| compound | symmetry | system | observed | method | average volume per atom [Å^3/atom] |
|---|---|---|---|---|---|
| BeTe | F-43m | - | - | PET-OMAD-S (machine-learned potential) | 22.1 |
| Co5 Fe7 Ni2 | P2/m | ε_[001] = -1%, uniaxial | - | PBEsol | 10.9 |
| alpha-cristobalite GeO2 | - | - | GeO2 (P42/mnm): volume = 9.26 Å³/atom (diffraction) | PET-OMat-S+D3(BJ) (machine-learned potential) | 14.6 |
| Ge1 Hf2 O6 | C222 | -2% biaxial strain parallel to (100) | - | CHGNet 0.3.0 (machine-learned potential) | 21.7 |
| 1T-HfSe2 | P-3m1 | +1.5% biaxial strain parallel to (0001) | - | PBE+D3(BJ) | 24.8 |
| C5 Ge1 Pb6 | P3m1 | - | - | optB88-vdW | 21.4 |
| Se | Pbam | - | Se (P21/c): volume = 30.13 Å³/atom (diffraction) | PBE | 25.7 |
| Ag1 Al1 | Cmmm | - | Ag1 Al1 (R-3m): volume = 17.18 Å³/atom (diffraction) | PBE | 17.3 |